We ran GGA-PBE on InAl<sub>3</sub>O<sub>6</sub> (indium aluminum oxide) (#146) (+1.5% biaxial strain parallel to (10-10), zero out-of-plane strain) and found that its E<sub>strain</sub> is 5.662 meV atom⁻¹ and its average in-plane stress (tensile positive) is 6.469 GPa.
When GeSiS<sub>2</sub>Se<sub>2</sub> (#5) (C2 atomic arrangement with 50% mixed pairs) is calculated with LDA, the formation energy is -0.43 eV/atom.
We ran GGA-PBE on TaW2MoP4 (Cm) (+1.6% biaxial strain in the (001) plane) and found that its average DOS within approximately ±0.2 eV of the Fermi level is 0.456 states/eV per atom.
We ran MACE-MPA-0 (machine-learned potential) on YNi<sub>2</sub>Si<sub>2</sub> (yttrium nickel silicide) (#139) (4 GPa) and found that its atomic volume is 14.7 Å3/atom. In the lab, YNi2Si2 (I4/mmm) at ambient pressure shows a volume of 14.97 Å³/atom (diffraction).
When La<sub>2</sub>RuAlO<sub>6</sub> (lanthanum ruthenium aluminum oxide) (#87) (+1.2% axial strain in the [001] direction) is calculated with GGA-PBE, the average DOS within approximately ±0.2 eV of the Fermi level is 0.459 states/eV per atom, the spin polarization near the Fermi level is -92.93 %, the largest on-site spin moment is 0.561 μ_B, the E<sub>strain</sub> is 1.164 meV atom⁻¹ and the axial stress under uniaxial loading (tensile positive) is 2.585 GPa.
We ran rigid-ion Morse (force field) on Al<sub>4</sub>MgZnO<sub>8</sub> (aluminum magnesium zinc oxide) (#216) ((111) in-plane biaxial strain of -1%) and found that its atomic volume is 9.2 Å3/atom.
We ran r²SCAN on Ag2PbO2 (C2/c) (-4.5% biaxial strain in the (001) plane, other dimensions held) and found that its theoretical minimum direct band gap is 1.500 eV.
When spinel magnesium chromite is calculated with GGA-PBEsol (remark: not the ground state), the atomic volume is 10.3 Å3/atom. In the lab, it shows a volume of 10.32 Å³/atom (293 K, diffraction).